First-principles data

We ran r2SCAN on orthorhombic PtSi4 [Ccce] and found that its E_f is -0.08 eV atom⁻¹.
When tetragonal Pd8Li [I4/mmm] is calculated with HSE06, the E_f is -0.16 eV atom⁻¹.
We ran PBEsol on Al4PAsBiSb [Pm] and found that its E_f is -0.17 eV atom⁻¹.
When orthorhombic BiAsS [Pnma] is calculated with LDA (remark: doubtful: it includes the strain energy of another functional's geometry), the E_f is -0.17 eV atom⁻¹.
When NiRh2Ge3 [P-3m1] is calculated with PBEsol, the E_f is -0.28 eV atom⁻¹.
When tetragonal YSn2 [I4_1/amd] is calculated with LDA, the E_f is -0.40 eV atom⁻¹. In experiments on YSn2 (Cmcm), the formation enthalpy is -194.5 kJ/mol (direct isoperibol calorimetry).
We ran PBEsol on rhombohedral Ga7PAs4Sb2 [R3m] and found that its E_f is -0.24 eV atom⁻¹.
When H3Te2 [P1] is calculated with LDA (remark: doubtful: it includes the strain energy of another functional's geometry), the E_f is 0.16 eV atom⁻¹.
We ran rVV10 on trigonal SrMn2O8 [P-3m1] and found that its E_f is -1.76 eV atom⁻¹.
When orthorhombic Hf2MoCoIr2Si3 [Amm2] is calculated with MACE-MPA-0 (machine-learned potential), the E_f is -0.84 eV atom⁻¹.
When rhombohedral GaCoF6 [R-3] is calculated with LDA (remark: doubtful: it includes the strain energy of another functional's geometry), the E_f is -2.37 eV atom⁻¹.
We ran r2SCAN-L on tetragonal Rb5AgO2S [P4/mmm] and found that its E_f is -1.07 eV atom⁻¹.
We ran PBEsol on orthorhombic Ba2Cu3O5 [Cmmm] and found that its E_f is -1.50 eV atom⁻¹.
When tetragonal Lu3Ru2Al [P4/mmm] is calculated with mBEEF (remark: doubtful: it includes the strain energy of another functional's geometry), the E_f is -0.51 eV atom⁻¹.
When rhombohedral W2Ta3C5 [R-3m] is calculated with r2SCAN, the E_f is -0.32 eV atom⁻¹.
We ran HSE06 on rhombohedral AuZn5Ga4 [R-3m] (remark: doubtful: it includes the strain energy of another functional's geometry) and found that its E_f is 0.00 eV atom⁻¹.
When tetragonal CaZrPb2O6 [P4mm] is calculated with PBEsol, the E_f is -2.12 eV atom⁻¹.
When trigonal PbTa5C3Ge3 [P3m1] is calculated with WC (remark: doubtful: it includes the strain energy of another functional's geometry), the E_f is 0.22 eV atom⁻¹.
When cubic CaMgAu4 [F-43m] is calculated with HSE06 (remark: doubtful: it includes the strain energy of another functional's geometry), the E_f is -0.47 eV atom⁻¹.
When monoclinic Pb3Zn4Te7 [Cm] is calculated with PET-OMAD-S (machine-learned potential), the E_f is -0.25 eV atom⁻¹.
We ran PET-OMat-S (machine-learned potential) on tetragonal SrIrNiBiSb [P4/nmm] and found that its E_f is -0.39 eV atom⁻¹.
When trigonal Ag2SnP2 [P-3m1] is calculated with r2SCAN, the E_f is 0.15 eV atom⁻¹.
We ran r2SCAN on tetragonal Mn6ZnSnN2 [P4/mmm] (remark: doubtful) and found that its E_f is -0.32 eV atom⁻¹.
We ran PBEsol on rhombohedral CsBrF6 [R-3m] and found that its E_f is -1.62 eV atom⁻¹.
We ran PET-MAD-S 1.6+D3(BJ) (machine-learned potential) on tetragonal ordered AuIn0.5Ga0.5S2 [I-42m] and found that its E_f is -0.45 eV atom⁻¹.
When tetragonal Hf4WCN4 [I4mm] is calculated with PBEsol, the E_f is -1.41 eV atom⁻¹.
When trigonal NaLiZnSe2 [P3m1] is calculated with r2SCAN+D3(BJ) (remark: doubtful: it includes the strain energy of another functional's geometry), the E_f is -1.17 eV atom⁻¹.
When orthorhombic NaCuZrO3 [Cmcm] is calculated with SevenNet-0 (machine-learned potential), the E_f is -2.10 eV atom⁻¹.
When orthorhombic PtAu [Cmmm] is calculated with LDA (remark: doubtful: it includes the strain energy of another functional's geometry), the E_f is 0.05 eV atom⁻¹.
We ran revTPSS on trigonal Nb10Si6C [P-31m] (remark: doubtful: it includes the strain energy of another functional's geometry) and found that its E_f is -0.82 eV atom⁻¹.
We ran RPA@r2SCAN on tetragonal MgHfNbAg [P4mm] and found that its E_f is 0.05 eV atom⁻¹.
We ran MACE-MPA-0 (machine-learned potential) on tetragonal Mn2CoNi9 [P4/mmm] and found that its E_f is -0.08 eV atom⁻¹.